Simulation summary

r2SCAN+D3(BJ) gives C4H6N4O3Se2 (P-1) ((100) in-plane biaxial strain of -1.6%) a longest distance from O to its first shell of neighbours of 1.614 Å. GGA-PBEsol gives HfV3SiC2 (Cmcm) a bulk modulus of 220 GPa. PBEsol+DMFT predicts that HfTi2P4 (Immm) has a largest lasting moment of a d shell in the paramagnet of 0.128 μB, a largest instantaneous moment of a d shell of 1.601 μB and a mass enhancement of the quasiparticles of 1.103. HSE gives PbZn3SSe3 (Pmm2) (ε_[010] = +0.5%, uniaxial) a volume of 25.6 Å³/atom. PET-OMat-S (machine-learned potential) gives Ge5C3 (P-43m) a shear modulus (Hill average) of 88.90 GPa, a Young's modulus (Hill average) of 215.6 GPa, an elastic constant C11 of 215.0 GPa, an elastic constant C12 of 80.11 GPa, an elastic constant C44 of 107.0 GPa and a Poisson's ratio (Hill average) of 0.213. r²SCAN gives purple plague (AuAl2) (Fm-3m) (ε_[110] = -2%, uniaxial) a density of states within about 0.2 eV of the Fermi level of 0.292 states/eV per atom, a mean Fermi velocity of 11.07 10⁵ m/s, an energy relative to the unstrained cell of 2.201 meV/atom and a uniaxial stress, positive in tension of -2.120 GPa. rSCAN predicts that Cs3TaS4 (I-42m) has a mean electron effective mass of 0.91 m_e. HSE06+D3(BJ) gives C14H16Cu2N8S4 (P-1) (2 GPa) (remark: doubtful: the cell isn't fully relaxed) a volume of 9.7 Å³/atom. In the lab, C14H16Cu2N8S4 (P-1) at ambient pressure shows a volume of 11.05 Å³/atom (100 K, diffraction).